Crystal  Space group  Method  Result  expt.
orthorhombic cesium thiocyanate  Pnma  HSEsol  lattice constant a 7.971 Å; length of lattice vector b 6.265 Å; c-axis length 8.270 Å  a = 7.978, b = 6.332, c = 8.332 Å (diffraction, on the paper's own axes)
Bi2Fe4O9  Pbam  AM05  lattice constant a 7.967 Å; length of lattice vector b 8.451 Å; c-axis length 5.947 Å  a = 7.94, b = 8.44, c = 6.01 Å (diffraction, on the paper's own axes)
monoclinic Pb2NbO2(SeO3)2Cl  P21  rVV10  lattice constant a 8.534 Å; length of lattice vector b 5.486 Å; c-axis length 10.797 Å; lattice angle β 111.26 degrees  -
ilmenite-type manganese titanate  -  rVV10  lattice constant a 5.155 Å; c-axis length 14.321 Å  a = 5.136, c = 14.279 Å (ilmenite, ceramic, 300 K, hexagonal setting, powder XRD)
LaRu4Sb12  Im-3  AM05  lattice constant a 9.258 Å  a = 9.278 Å (filled skutterudite, high-pressure synthesis)
K2CrO4  Pnma  AM05  lattice constant a 7.699 Å; length of lattice vector b 5.967 Å; c-axis length 10.520 Å  a = 7.663, b = 5.922, c = 10.388 Å (diffraction, on the paper's own axes)
Li2Pt3B  P4332  r2SCAN meta-GGA  lattice constant a 6.788 Å  a = 6.755 Å
zinc-blende ZnTe  -  r2SCAN meta-GGA  lattice constant a 6.124 Å  a = 6.103 Å (cubic)
Sr2InNbO6  P21/c  DFT-LDA  lattice constant a 5.646 Å; length of lattice vector b 5.708 Å; c-axis length 9.801 Å; lattice angle β 125.25 degrees  a = 5.735, b = 5.742 Å (neutron powder diffraction, on the paper's own axes)
alpha-samarium  -  DFT-LDA  lattice constant a 3.521 Å; c-axis length 25.386 Å  a = 3.621, c = 26.25 Å (Sm type, rhombohedral (hexagonal axes), single crystal, Weissenberg and precession X-ray)
K3GdF6  P21/c  vdW-DF3-opt2  lattice constant a 6.319 Å; length of lattice vector b 6.605 Å; c-axis length 10.851 Å; lattice angle β 124.07 degrees  a = 6.376, b = 6.592 Å (single crystal, single-crystal X-ray diffraction, on the paper's own axes)
Ba3Dy2P4S16  Pbcn  rVV10  lattice constant a 19.220 Å; length of lattice vector b 10.305 Å; c-axis length 12.696 Å  a = 19.112, b = 10.265, c = 12.602 Å (293 K, diffraction, on the paper's own axes)
hexagonal Laves phase CaMg2  -  PBE+D3  lattice constant a 6.136 Å; c-axis length 9.922 Å  a = 6.23 Å (hP12)
MnP-type iridium monosilicide  -  r2SCAN meta-GGA  lattice constant a 5.539 Å; c-axis length 6.256 Å  a = 5.558, b = 3.211, c = 6.273 Å (diffraction, on the paper's own axes)
CeTe3  Cmcm  AM05  lattice constant a 4.355 Å; length of lattice vector b 26.201 Å; c-axis length 4.357 Å  b = 26.02 Å (single crystal, X-ray diffraction, on the paper's own axes)
wurtzite cadmium selenide  P63mc  HSEsol  lattice constant a 4.296 Å; c-axis length 6.999 Å  a = 4.3, c = 7.011 Å (hexagonal, 297 K)
Na3AlF6  P21/c  vdW-DF2  lattice constant a 5.452 Å; length of lattice vector b 5.668 Å; c-axis length 9.555 Å; lattice angle β 124.47 degrees  a = 5.414 Å (monoclinic alpha phase, 295 K, P21/n setting, diffraction, on the paper's own axes)
tetragonal RhGa3  P42/mnm  r2SCAN0  lattice constant a 6.449 Å; c-axis length 6.498 Å  a = 6.481, c = 6.527 Å (powder XRD)
hexagonal Th7Rh3  P63mc  r2SCAN meta-GGA  lattice constant a 9.999 Å; c-axis length 6.303 Å  a = 10.031, c = 6.287 Å (D102)
K3CdB5O10  P21/c  r2SCANh  lattice constant a 7.550 Å; length of lattice vector b 18.803 Å; c-axis length 8.348 Å; lattice angle β 120.74 degrees  -
hexagonal cesium manganese bromide  P63/mmc  HSE06+D3  lattice constant a 7.556 Å; c-axis length 6.392 Å  a = 7.618 Å (CsNiCl3 type)
Cs2SnI6  Fm-3m  optB88-vdW  lattice constant a 11.660 Å  a = 11.642 Å (cubic K2PtCl6 type, 300 K, powder XRD)
MnP-type NiSi  Pnma  rVV10  lattice constant a 5.201 Å; length of lattice vector b 3.378 Å; c-axis length 5.673 Å  a = 5.178, b = 3.331 Å (orthorhombic Pnma, Pnma setting, powder XRD, on the paper's own axes)
orthorhombic BaY2ZnO5  Pnma  r2SCAN+D3  lattice constant a 12.288 Å; length of lattice vector b 5.692 Å; c-axis length 7.043 Å  a = 7.07, b = 12.337, c = 5.709 Å (orthorhombic green phase (BaY2CuO5 type), (Pbnm setting, x-ray powder Rietveld refinement, on the paper's own axes)